Computed values

- 3C-SiC [F-43m], +2% biaxial strain in the (111) plane: DFT-PBEsol (remark: without LO-TO splitting) maximum zone-center phonon frequency (no LO-TO splitting) 775 1/cm; vs observed: unstrained SiC (3C (zinc blende), F-43m): highest zone-centre phonon = 797.5 cm⁻¹ (292 K, FTIR reflectance)
- Na2InCl3 [P-3m1]: PET-OMAD-S (machine-learned potential) (remark: without LO-TO splitting) maximum zone-center phonon frequency (no LO-TO splitting) 224 1/cm
- wurtzite ZnS [P63mc], +0.8% uniaxial strain along [11-20]: DFT (LDA) (remark: without LO-TO splitting) maximum zone-center phonon frequency (no LO-TO splitting) 365 1/cm; vs observed: unstrained ZnS (F-43m): highest zone-centre phonon = 277.5 cm⁻¹ (16 K, Raman scattering)
- HfZr<sub>2</sub>SiO<sub>8</sub> [Pm]: MACE-MPA-0 (machine-learned potential) (remark: without LO-TO splitting) maximum zone-center phonon frequency (no LO-TO splitting) 838 1/cm
- cubic CsO<sub>4</sub>Cl [F-43m], +2.4% biaxial strain in the (001) plane, other dimensions held: PW91 (remark: without LO-TO splitting) maximum zone-center phonon frequency (no LO-TO splitting) 996 1/cm
- Co<sub>3</sub>Pd [P-6m2]: EAM (force field) (remark: without LO-TO splitting) maximum zone-center phonon frequency (no LO-TO splitting) 301 1/cm
- InTe-II, at 4 GPa: DFT-PBE (remark: without LO-TO splitting) maximum zone-center phonon frequency (no LO-TO splitting) 101 1/cm
- ordered Mg<sub>0.25</sub>Cd<sub>0.75</sub>Se<sub>0.5</sub>Te<sub>0.5</sub> [P3m1]: SevenNet-0 (machine-learned potential) (remark: without LO-TO splitting) maximum zone-center phonon frequency (no LO-TO splitting) 238 1/cm
- FeAl [Pm-3m], -1% uniaxial strain along [001]: MACE-MPA-0 (machine-learned potential) (remark: without LO-TO splitting) maximum zone-center phonon frequency (no LO-TO splitting) 299 1/cm
- CsCl-type RuAl, +1.5% biaxial strain in the (111) plane, other dimensions held: DFT-PBEsol (remark: without LO-TO splitting) maximum zone-center phonon frequency (no LO-TO splitting) 318 1/cm
- Al3P2As [I-4m2]: MACE-MPA-0+D3(BJ) (machine-learned potential) (remark: without LO-TO splitting) maximum zone-center phonon frequency (no LO-TO splitting) 439 1/cm
- BN, free-standing 2D crystal: PBEsol+D3(BJ) (remark: without LO-TO splitting) maximum zone-center phonon frequency (no LO-TO splitting) 1406 1/cm